## ordered PbS0.5Se0.5, nanosheet, +0.75% biaxial strain in its plane
PBE0@PBE results
calculated Eg: 2.36 eV

## PtRu (P-6m2), -3% biaxial strain in the (11-20) plane
DFT-LDA results
calculated Eg: 0.00 eV

## AsBi2Sb3Se4Te5, nanosheet, -2.4% uniaxial strain along a shortest lattice vector
DFT-LDA results
calculated Eg: 0.50 eV

## Ca2O6SnTi (P4mm)
GW (G₀W₀@PBE) results
calculated Eg: 3.60 eV

## Al2O6SrTi (P4/mmm)
TPSS results
calculated Eg: 0.48 eV

## CaCsH3 (Pm-3m), +2% biaxial strain in the (111) plane
HSE06@PBE results
calculated Eg: 4.22 eV

## AgMn (R-3m)
LDA (VWN) results
remark: not the ground state
calculated Eg: 0.00 eV

## Sr2LaTaO6 (Pmm2), at 2 GPa
HSE06@PBE results
calculated Eg: 3.91 eV

## CuW (P4/mmm)
DFT (PBEsol) results
calculated Eg: 0.00 eV

## α-O8Pb3V2 (C2)
r2SCAN meta-GGA results
calculated Eg: 3.14 eV

## Ge4Si3Ti (P-43m)
HSEsol results
calculated Eg: 1.11 eV

## GeSbScSe4 (I-4m2)
r2SCAN meta-GGA results
remark: doubtful: the gap is so narrow that the bands may be crossed or inverted
calculated Eg: 0.11 eV

## CuAu-ordered Ga0.5Al0.5N
optB88-vdW results
calculated Eg: 2.93 eV

## ordered Sn0.125Ge0.125Si0.75 (Pm), +1.5% uniaxial strain along [010]
HSE06 hybrid DFT results
remark: doubtful: the step to a band edge, which was taken from another method's bands, may not hold here
calculated Eg: 0.79 eV

## WTe2 (Pmn21), +0.75% shear strain between [010] and [100]
vdW-DF-cx results
calculated Eg: 0.00 eV
expt.: WTe2 (1T' monolayer, Pmn21): band gap = 0.06 eV (monolayer, film, doped, ARPES)

## HgPBr (Cm), +0.75% biaxial strain in the (001) plane
DFT-LDA results
calculated Eg: 0.00 eV